Pd3Te8 [R-3], uniaxial [0001] strain of +1.6%; mTASK; density of states within about 0.4 eV of the Fermi energy 0.468 states/eV per atom
CaGeNi2Si [P4/nmm], fixed CaPt2GeSi cell; HISS; density of states within about 0.2 eV of the Fermi energy 0.340 states/eV per atom
CrPt3 [I4/mmm], collinear uudd ordering; PBEsol; net spin moment 0.0 μB/atom [observed: CrPt3 (Pm-3m): net moment 0.63 μB/atom (from the magnetisation, on an annealed alloy)]
AlAs4GaIn3P [C2], -1.5% equibiaxial strain in (100); PET-MAD-S 1.6 (machine-learned potential); strain-induced change in total energy 3.070 meV atom⁻¹; mean in-plane stress (negative in compression) -1.325 GPa
Co4Si5Ta [P4/mmm], fixed TaCo4Al5 cell; optB86b-vdW; net spin moment 0.2 μB/atom
Cr7Te8 [C2/m]; v2-sregTM; density of states within about 0.4 eV of the Fermi energy 0.515 states/eV per atom; spin polarization near the Fermi level 34.12 %; maximum spin magnetic moment on a single atom 3.443 Bohr magnetons
fcc nickel, uniaxial [111] strain of -0.75%; MEAM (force field); strain-induced change in total energy 0.619 meV atom⁻¹; uniaxial stress (tension positive) -2.426 GPa
GeO4Si [P-421m], -0.8% equibiaxial strain in (001); HSE06@PBE; theoretical lowest direct band-gap energy E_dir 5.207 eV
Al3CoCu3Pt [P4mm]; PBEsol (remark: without LO-TO splitting); ω_max(Γ) 382 1/cm
Hf3Ir2Nb3Ru4 [P4/mmm]; r2SCAN+rVV10; volume per atom 16 A^3/atom
KORbSb2Sc2 [I4mm]; BEEF-vdW; formation energy from the elements -1.3 eV atom⁻¹
Cl5MnTl3 [I4/mcm]; r²SCAN; Hill shear modulus 8.64 GPa; Young's modulus (Voigt–Reuss–Hill average) 22.66 GPa; c11 28.56 GPa; c12 12.21 GPa; c13 17.48 GPa; c33 29.59 GPa
AlNi5 [Pmmn]; HISS (remark: doubtful: it relaxed to a cell whose proportions differ from the given one's by over 8%); density of states within about 0.4 eV of the Fermi energy 0.252 states/eV per atom; spin polarization near the Fermi level -6.68 %; maximum spin magnetic moment on a single atom 0.998 Bohr magnetons
AgAuNa2Te2 [P-6m2]; PET-OMat-S (machine-learned potential); volume per atom 28 A^3/atom
Na2O [R-3m]; r²SCAN; lattice parameter along the a axis 3.750 Å; unit-cell parameter c 24.16 Å; volumetric mass density 2.098 g/cm^3; ⟨dNN⟩ 2.320 Å; d_min(Na–any atom) 2.315 Å [observed: Na2O (Fm-3m): density 2.36 g/cm³]
PbSnTe2 [Pmmm]; AM05+SOC (remark: doubtful: it includes the strain energy of another functional's geometry); formation energy from the elements -0.3 eV atom⁻¹
V2WMn2 [R-3m]; MACE-MPA-0 (machine-learned potential); c44 91.23 GPa; polycrystalline Poisson's ratio ν (Hill average) 0.319; longitudinal wave velocity of the polycrystalline aggregate 5.770 km/s; shear sound speed (polycrystalline) 2.973 km/s; θD^el 421.0 K
Ba2GaNbO6 [P4/mmm], uniaxial [100] strain of -2.4%; LDA (remark: doubtful); orientationally averaged effective hole mass (harmonic average) 1.369 m_e
Pu2O3 [P-3m1], +3.6% uniaxial strain along [11-20], other dimensions held; MACE-MPA-0 (machine-learned potential); strain-induced change in total energy 11.45 meV atom⁻¹; uniaxial stress (tension positive) 6.664 GPa
Cu3Si [Fm-3m]; HSE06; bulk modulus K 139 GPa
Au2Ta [Immm]; r²SCAN; density of states within about 0.2 eV of the Fermi energy 0.362 states/eV per atom; ⟨vF⟩ 5.098 10⁵ m/s; Hill shear modulus 65.30 GPa; Young's modulus (Voigt–Reuss–Hill average) 177.2 GPa; polycrystalline Poisson's ratio ν (Hill average) 0.357; longitudinal wave velocity of the polycrystalline aggregate 3.975 km/s
Al2CaTe4 [I422]; MS2 (remark: doubtful: it includes the strain energy of another functional's geometry); formation energy from the elements -0.8 eV atom⁻¹
orthorhombic tungstic oxide [Pbcn], at a pressure of 12 GPa; PBEsol; volume per atom 12 A^3/atom [observed: WO3 (P21/c) at ambient pressure: volume 13.22 Å³/atom (diffraction)]
Ca2MnO4 (dicalcium manganate) [I4/mmm]; HSE06 (remark: not the ground state); net spin moment 0.4 μB/atom
Cu5Fe [Cmmm]; PBEsol (remark: doubtful: two programs disagree under PBEsol); net spin moment 0.5 μB/atom
Cu3S3TaTe [R3m], uniaxial [1-100] strain of +2%; HSE06; theoretical lowest direct band-gap energy E_dir 3.128 eV; orientationally averaged effective hole mass (harmonic average) 0.622 m_e; strain-induced change in total energy 1.135 meV atom⁻¹; uniaxial stress (tension positive) 1.035 GPa
Pb2S3SeSn2 [R-3m]; PET-OMAD-S (machine-learned potential); lowest zone-centre optic mode frequency (negative when imaginary) 37.38 1/cm
AlLaPbS4 [P21/m], fixed BaLaAlS4 cell; r²SCAN; ⟨dNN⟩ 2.398 Å; average Pb-site bond length (8 nearest neighbors) 3.304 Å
Ba3O4Sr [Amm2]; rSCAN; orientationally averaged effective hole mass (harmonic average) 2.068 m_e
Nb2Os3Sn2 [R3m]; r²SCAN; median optical excitation energy 2.888 eV
Pt2SSe5Ti [P3m1], +3% biaxial strain parallel to (0001), zero out-of-plane strain; r2SCAN+D3(BJ) (remark: doubtful: the average over energy may be far from the value at the Fermi level itself, and can even change the other way); density of states within about 0.2 eV of the Fermi energy 0.157 states/eV per atom
Cr2NbO8Ti [C222], at a pressure of 1.5 GPa; PBEsol; volume per atom 11 A^3/atom